We ran PET-OMAD-S (machine-learned potential) on ZrTiSiGe (Pm) (-0.75% biaxial strain in the (001) plane) and found that its mean atomic volume is 16.3 A^3/atom.

When Ti2SiGe3 (No. 20) is calculated with DFT-PBE, the mean atomic volume is 15.8 A^3/atom.

We ran rev-vdW-DF2 on B2 OsHf (+2% biaxial strain in the (111) plane) and found that its mean atomic volume is 17.3 A^3/atom. When unstrained OsHf (Pm-3m) is measured, the volume is 16.99 Å³/atom (diffraction).

When Sb2OSe2 (No. 129) is calculated with PBE+D3(BJ), the mean atomic volume is 21.7 A^3/atom.